First-principles data

Crystal  Symmetry  Case  expt.  Theory  Remark  Result
Al2TeSe  R3m, no. 160  -  -  HSE06@PBE  -  theoretical bandgap 1.4 eV
InI  Cmcm, no. 63  2D slab, 2 ML  -  DFT (LDA)  -  theoretical minimum direct band gap 1.682 eV
Ag2GeS3  Cmc21, no. 36  (010) face, film thickness 7.0 Å  -  DFT-PBEsol  -  CBM depth below vacuum 4.4 eV
AlInPSb  P3m1, no. 156  (11-20) face, film thickness 6.4 Å  -  PBE+D3  -  CBM depth below vacuum 4.5 eV
Al2RuCo  P4/mmm, no. 123  -  -  DFT-PBEsol  -  atomic volume 12 Å^3/atom
WVS3Se  P3m1  -  -  r²SCAN+D3(BJ)-ATM  -  average DOS within approximately ±0.4 eV of the Fermi level 0.129 states/eV per atom; spin polarization near the Fermi level -30.60 %; largest on-site spin moment 0.859 μB
orthorhombic ZnSiN2  Pna21  B substituting for Si, 1 in 8  -  DFT-PBE  -  net spin magnetisation per cell 0.999 μB; largest on-site spin moment 0.108 μB
TaTiSi4  Amm2, no. 38  (010) face, film thickness 5.3 Å  -  MACE-MPA-0 (machine-learned potential)  -  surface formation energy 2.1 J/m²
ZnGaScO4  R3m, no. 160  (11-20) face, film thickness 8.2 Å  -  DFT (LDA)  -  CBM depth below vacuum 3.5 eV
NbTaY2O8  C2, no. 5  neutral H interstitial, 24 atoms per supercell  -  DFT-r2SCAN  -  net spin magnetisation per cell 1 μB; largest on-site spin moment 0.726 μB
Al2CS  R3m, no. 160  ε_biaxial = -2%, strain plane (0001) in the ordered-cell basis  -  PBE0@PBE  -  theoretical widest gap in the density of states around EF 2.279 eV; theoretical E_LUMO − E_HOMO 2.279 eV
GeC2O6  C222, no. 21  -  -  MACE-MPA-0 (machine-learned potential)  -  atomic volume 11 Å^3/atom
PtCo6Fe  P4/mmm, no. 123  neutral Pt vacancy, 32 atoms per supercell  -  DFT-PBEsol  -  average outward displacement of the defect's nearest neighbors -0.080 angstrom; displacement d_max of the most displaced host atom 0.116 angstrom
AlSb  F-43m, no. 216  (110) face, film thickness 8.7 Å  -  DFT-PBEsol  -  surface formation energy 0.6 J/m²
FeAs2  Pnnm  neutral Ar interstitial, 24-atom cell  -  DFT-r2SCAN  -  theoretical E_LUMO − E_HOMO 0.147 eV
IrSbS  Pmn21, no. 31  -  -  LAK  -  harmonic average of the effective mass of holes over crystal directions 0.475 m0
Zn3MgO4  P3m1, no. 156  (11-20) face, film thickness 8.1 Å  -  PBE+D3(BJ)  doubtful: it includes the strain energy of another functional's geometry  surface formation energy 1.5 J/m²
Sn2S3Te  R-3m, no. 166  As dopant on a S site, 1 out of 12  -  DFT (LDA)  -  substitution energy E_sub 1.6 eV
In5P2AsSb2  Cm, no. 8  -  -  DFT-r2SCAN  -  unit cell dimension a 7.600 angstrom; b 4.388 angstrom; c-axis length 18.15 angstrom
In5P4Sb  R3m, no. 160  -  -  PET-OMAD-S+D3(BJ) (machine-learned potential)  -  formation energy -0.1 eV atom⁻¹
PdPtGeSi  Pmn21, no. 31  (100) face, film thickness 5.4 Å  -  DFT-PBEsol  -  average DOS within approximately ±0.2 eV of the Fermi level 0.467 states/eV per atom
δ′-NbN  P63/mmc, no. 194  (10-10) face, film thickness 5.1 Å  -  r²SCAN+rVV10  -  average DOS within approximately ±0.2 eV of the Fermi level 0.718 states/eV per atom
LiMgPdSn-type CoFeRuSi  -  -  -  MACE-MPA-0 (machine-learned potential)  -  atomic volume 12 Å^3/atom
GaN  R-3m, no. 166  -  GaN (P63mc): volume 11.52 Å³/atom (diffraction)  DFT-PBEsol  -  atomic volume 12 Å^3/atom